Computed values

At the r²SCAN level, ScGaO3 (space group R32, No. 155) (remark: without LO-TO splitting) shows a highest zone-center phonon frequency of 664 cm-1. According to GGA-PBEsol, Ni3Sb (space group R-3m, No. 166) has a net magnetic moment of 0.20 μB/atom. When In2Te5 (C2/c) is measured, the volume is 35.19 Å³/atom (diffraction). According to MACE-MPA-0 (machine-learned potential), In2Te5 (diindium pentatelluride) (space group I4/m, No. 87) has a volume of 36.8 Å³/atom. At the GGA-PBEsol level, a two-dimensional crystal of WSeTe (+1.2% biaxial strain in its plane) shows an energy relative to the unstrained cell of 3.653 meV/atom and a mean in-plane stress, positive in tension of 1.495 N/m. According to GGA-PBE, GeSi5N8 (space group I-4) (+0.75% biaxial strain in the (100) plane) has a lattice constant c of 6.634 Å, a density of 3.811 g/cm³, a mean distance to the nearest neighbour of 1.761 Å, a shortest distance from Si to its first shell of neighbours of 1.743 Å, a longest distance from Si to its first shell of neighbours of 1.779 Å and a strain normal to the (100) plane of -0.767 %. At the r²SCAN level, RuCoNi2Al4 (space group Pmmm, No. 47) shows a net magnetic moment of 0.05 μB/atom. According to HSE06@PBE, Cd2ZnS3 (space group C2) (+1% biaxial strain in the (001) plane) has a computed band gap of 2.29 eV. According to SCAN, a two-dimensional crystal of PbBi2Se4 (+1% uniaxial strain in its plane, at right angles to a shortest lattice vector) has an energy relative to the unstrained cell of 0.562 meV/atom and a uniaxial stress, positive in tension of 0.885 N/m. At the GGA-PBEsol level, WC-type niobium mononitride (+2% biaxial strain in the (0001) plane) shows a strain normal to the (0001) plane of -0.684 %. According to GGA-PBE, SnSi2O6 (space group C2, No. 5) (-2.4% biaxial strain in the (001) plane, other dimensions held) (remark: doubtful) has a hole mass (harmonic mean over directions) of 3.208 m_e. At the GGA-PBE level, InGaAlN3 (space group P3m1, No. 156) (+2.4% uniaxial strain along [0001], other dimensions held) shows a computed smallest direct gap of 0.646 eV. At the EAM (force field) level, AgCuAl3 (space group R3m, No. 160) (remark: without LO-TO splitting) shows a highest zone-center phonon frequency of 292 cm-1.